Calculated properties

CaLa3Pd12 (space group P4/mmm, #123), point defect B_i^0, 32-atom supercell by TASK => density of states within about 0.4 eV of the Fermi energy 0.237 states/eV per atom
CuHg2BS4 (space group I-4), (100) surface, 10.9 Å film by HSE06 => ionization potential 6.21 eV
Nb3Te (space group Pm-3n) by r²SCAN => unit cell dimension a 5.270 angstrom [expt.: a = 5.261 Å]
SnBi4S7 (space group P-3m1), P substituting for S (site 2 of 4), 1 in 21 by HSE06 (remark: doubtful) => calculated largest gap near E_F 0.361 eV
Ni2CuSn (space group Pmmm, #47) by r²SCAN => calculated energy gap 0.00 eV
Y4Ni2Ru2Ga (space group Cm, #8) by r²SCAN => density of states within about 0.4 eV of the Fermi energy 0.692 states/eV per atom, excess enthalpy over a mechanical mixture of C2/m Y4Ni4Ga and C2/m Y4Ru4Ga -20.11 meV atom⁻¹
IrRhNi2Al4 (space group R-3m, #166), (11-20) surface plane, film thickness 6.2 Å by r²SCAN => work function 4.93 eV
W2MoPd (space group P4/nmm, #129) by r²SCAN => unit cell dimension a 3.204 angstrom, c lattice constant 12.10 angstrom, ρ 15.24 g cm⁻³, avg. NN distance r_NN 2.711 angstrom, average distance from W to its 14 nearest neighbors 2.912 angstrom